Calculated properties

According to PBE0, FeLa4Sb2S10 (space group Pbcm, no. 57) has a spin magnetic moment of Fe of 3.36 Bohr magnetons. At the OFR2 level, frohbergite (iron ditelluride) shows a spin magnetic moment of Fe of 0.00 Bohr magnetons. At the vdW-DF-cx level, orthorhombic yttrium orthoferrite (space group Pnma, no. 62) shows a spin magnetic moment of Fe of 3.49 Bohr magnetons. According to PBE+D3, BaFe2Se3 (space group Pnma) has a spin magnetic moment of Fe of 2.75 Bohr magnetons. In experiments on it, the ordered moment is 2.8 μB (orthorhombic Pnma, powder, for Fe, neutron scattering). According to MS2, lawrencite (iron(II) chloride) (space group R-3m, no. 166) has a spin magnetic moment of Fe of 3.51 Bohr magnetons. As measured, FeCl2 (R-3m) has an ordered moment of 4.2 μB (for Fe, 4.2 K). According to revPBE, thiospinel iron chromium sulfide has a spin magnetic moment of Fe of 3.04 Bohr magnetons and a spin magnetic moment of Cr of 2.62 Bohr magnetons. In the lab, it shows an ordered moment of 4.2 μB (for Fe, at 4.2 K, by neutron diffraction, on a powder) and an ordered moment of 2.64 μB (for Cr, at 4 K, by neutron diffraction, on a powder). At the r2SCAN+rVV10 level, orthoferrite SmFeO3 (remark: 4f moments left out) shows a spin magnetic moment of Fe of 3.79 Bohr magnetons. Measurements on SmFeO3 (Pnma) find an ordered moment of 3.692 μB (single crystal, for Fe, single-crystal neutron diffraction at 300 K). According to GGA-PBEsol, awaruite (Ni3Fe) has a spin magnetic moment of Fe of 2.84 Bohr magnetons and a spin magnetic moment of Ni of 0.68 Bohr magnetons. When it is measured, the ordered moment is 2.97 μB (Cu3Au type, for Fe, ordered, neutron diffraction) and the ordered moment is 0.62 μB (Cu3Au type (L1_2), for Ni, 298 K, neutron diffraction and magnetization). According to r2SCANh, ferric selenite (space group P63/m, no. 176) has a spin magnetic moment of Fe of 3.94 Bohr magnetons. At the vdW-DF3-opt2 level, PrFe4P12 (space group Im-3) (remark: 4f moments left out) shows a spin magnetic moment of Fe of 0.00 Bohr magnetons. According to revTPSS, Fe2BP3O12 (space group P63/m, no. 176) has a spin magnetic moment of Fe of 3.83 Bohr magnetons. According to AM05, chalcopyrite FeAgSe2 has a spin magnetic moment of Fe of 2.94 Bohr magnetons. According to PBE0, barium ferrite (space group P63/mmc, no. 194) has a spin magnetic moment of Fe of 4.00 Bohr magnetons and a spin magnetic moment of O of 0.39 Bohr magnetons. When it is measured, the ordered moment is 4.27 μB (single crystal, for Fe, 4 K, single-crystal neutron diffraction). According to rVV10, andradite (Fe2Ca3Si3O12) has a spin magnetic moment of Fe of 3.83 Bohr magnetons. According to r2SCAN+rVV10, cubanite (Fe2CuS3) has a spin magnetic moment of Fe of 3.21 Bohr magnetons. When Fe2CuS3 (Pnma) is measured, the ordered moment is 3.2 μB (orthorhombic cubanite, single crystal, for Fe, neutron diffraction). At the revPBE+D3 level, B20 iron monosilicide shows a spin magnetic moment of Fe of 0.00 Bohr magnetons.